Simulation summary

Within GGA-PBEsol, TaWMo [Cmmm] is found to have an enthalpy of formation of -0.1 eV/atom.
Co₃Au [Pm3̄m] was studied in SevenNet-0 (machine-learned potential), where its G_H equals 60.79 GPa, its Hill Young's modulus E_H equals 166.1 GPa, its max. Γ phonon freq. (computed cell) equals 174.8 cm-1, its mixing energy relative to Au and Co in the Fm3̄m structure equals 214.9 meV/atom, its Hill-averaged Poisson ratio equals 0.366 and its polycrystalline longitudinal elastic wave velocity v_l equals 4.862 km/s.
Within GGA-PBE, Si₃Ge₂Sn(112̄0) surface [P3m1] (H-terminated 6.1 Å slab) is found to have a calculated smallest direct gap of 1.459 eV.
Sc₂AlN₃(0 0 1) surface [C2/m] (5.9 Å slab) was studied in GGA-PBE, where its calculated smallest direct gap equals 1.740 eV.
rock-salt NbC(0 0 1) surface (13.5 Å slab) was studied in GGA-PBEsol, where its DOS near E_F (about ±0.2 eV) equals 0.352 states/eV per atom.
TiCrCN(112̄0) surface [R3m] (7.4 Å slab) was studied in GGA-PBEsol (remark: not the ground state), where its E_vac − E_F equals 4.0 eV.
Pb₄SnSe₅(112̄0) surface [R3̄m] (4.4 Å slab) was studied in GGA-PBE, where its surface energy σ equals 0.2 J m⁻².
When LaNbO4 (monoclinic fergusonite, C2/c) is measured, the band gap is 4.35 eV (powder, UV-vis diffuse reflectance). LaNbO₄ [I4₁/a] was studied in PBE0@PBE, where its calculated smallest direct gap equals 7.012 eV.
Pb₃Se₂Te(0 1 0) surface [C2/c] (19.8 Å slab) was studied in r²SCAN, where its calculated smallest direct gap equals 0.655 eV.
An aluminum atom occupying a germanium lattice site in Sn₅Ge₃ [P4̄3m] (site fraction 1/12) was studied in r²SCAN (remark: doubtful), where its substitution energy equals 0.1 eV.
The (0001) surface of PbTi3 [P63/mmc] (9.4 Å film) was studied in GGA-PBE (remark: doubtful: it includes the strain energy of another functional's geometry), where its surface energy σ equals 1.3 J m⁻².
Within HSE03, Mg2GeSiO6 [R3] is found to have a calculated largest energy gap near the Fermi level of 5.984 eV and a calculated HOMO-LUMO gap of 5.984 eV.
Within GGA-PBE, SnSiO₄ [P2₁] is found to have an average volume per atom of 19 Å³ per atom.
Within GGA-PBE, a hafnium atom occupying a zirconium lattice site in Zr₂CN [R3̄m] (site fraction 1/14) is found to have a DOS near E_F (about ±0.4 eV) of 0.244 states/eV per atom.
Within optB88-vdW, a neutral selenium-on-sulfur antisite (site 2 of 2) in Zn₂SSe [R3m] (32-atom cell, chemical potentials of the pure elements) is found to have a defect formation enthalpy ΔH_f of 0.5 eV.
When GaAs (F-43m) is measured, the volume is 22.59 Å³/atom (diffraction). ZB GaAs was studied in MACE-MPA-0 (machine-learned potential), where its average volume per atom equals 24 Å³ per atom.